DFT results

With PBEsol, we obtain for GeSb2Te4 (No. 166) a lattice constant a of 4.244 Å, a lattice constant c of 38.76 Å, a density of 6.811 g/cm³, a mean distance to the nearest neighbour of 2.980 Å and a shortest distance between two atoms of 2.931 Å. Experiment gives it a = 4.25, c = 41 Å (selected-area electron diffraction) and a density of 6.467 g/cm³ (stable, layered, calculated from lattice parameters).